compound	symmetry	case	functional	remark	result	experimental value
Ba2Ru3ZnP4	P42/mcm	-	r2SCAN+rVV10	-	net spin moment 0.00 μ_B/atom	-
CuAlSnSe4	I-4, No. 82	-	an optimally tuned hybrid (PBE-based, with a spin-orbit correction)	-	computed band gap indirectness (E_dir − E_g) from the optimally tuned hybrid 0.00 eV	-
Sr2ScSbO6	C2/m, No. 12	-	GGA-PBEsol	without LO-TO splitting	highest optical phonon frequency at Γ 760 cm^-1	-
Y6Mg7Ga8O28	P-1, No. 2	-	r²SCAN	-	computed minimum direct band gap 3.68 eV	-
Y2Fe	I4/mcm	no spin	GGA-PBE	-	crystallographic density D_x 5.54 g/cc; cohesion energy 4.31 eV per atom; density of states at the Fermi level 1.02 per eV per atom	-
Li2Ca3S4	C2/c, No. 15	-	HSE	-	computed energy gap 4.43 eV	-
Co3Ni2RuP3	Amm2, No. 38	-	LDA	-	mean atomic volume 10.6 Å³/atom	-
CaMgAg2	Fm-3m, No. 225	-	r²SCAN	-	computed energy gap 0.00 eV	-
(0001)-oriented ilmenite NaBiO3 surface	R-3, No. 148	against: water	band alignment (HSE06, as a correction to r2SCAN)	-	CBM energy above the H⁺/H₂ level at pH 7 (HSE06) -0.22 eV; OER driving force of photogenerated holes at pH 7 from HSE06 1.64 eV; lower of the HSE06 driving forces for hydrogen and oxygen evolution at pH 7 -0.22 eV	-
1T-ZrS2	P-3m1, No. 164	-	HSE	-	computed energy gap 1.67 eV	band gap 1.68 eV (1T octahedral layered)
NaTlMg2Cl6	P-31m	-	r2SCAN+rVV10	-	mean atomic volume 26.2 Å³/atom	-
rock-salt ZrC	-	-	r2SCAN+rVV10	-	formation energy from the elements -1.03 eV per atom	formation enthalpy -48.5 kcal/mol (298 K)
Rb3WO4F	I4/mcm, No. 140	-	r²SCAN	-	E_ST (electron) 1.42 eV; electron polaron level below the CBM 3.17 eV; energy level below the CBM of an electron self-trapped on W 3.17 eV	-
SrHF	P4/nmm, No. 129	-	HSE	-	computed minimum direct band gap 3.99 eV	-
ThRh3B	Pm-3m, No. 221	-	r2SCAN+rVV10	-	K_0 212 GPa; modulus of rigidity (G) 70 GPa; Young's modulus E 188 GPa	-
BaLuSb	I4/mmm, No. 139	-	r2SCAN+rVV10	-	mean atomic volume 34.2 Å³/atom	-
(11-20)-oriented PdBi surface	P6_3/mmc, No. 194	-	GGA-PBE	-	E_surf 0.66 J m-2	-
PaTe2	P-3m1, No. 164	-	r2SCAN+D4	-	crystallographic density D_x 7.05 g/cc	-
CaY2S3	I4/mmm, No. 139	-	r²SCAN	-	formation energy from the elements -2.32 eV per atom	-
Y2BiO4I	P4/mmm, No. 123	-	HSE	-	computed energy gap 2.27 eV	-
SiC: 4H-SiC with 1 N added, and 1 C and 1 Si removed, in charge state −1, structure 9d6f24	-	-	PBEsol	-	ΔE vs. initial structure -0.33 eV	-
(210)-oriented YRu surface	Pm-3m, No. 221	-	GGA-PBE	-	E_surf 1.59 J m-2	-
L21 Co2VGa	-	-	r²SCAN	-	maximum on-site magnetic moment 1.12 μB; saturation magnetisation μ_0M_s 0.50 T; abs(P(E_F)) 100 %; magnetic energy difference ΔE = E_other − E_FM (lowest-energy other order) 102 meV per magnetic atom	saturation moment per atom 0.48 μB
CuNbO3	C2/m, No. 12	-	r²SCAN	-	net spin moment 0.00 μ_B/atom	-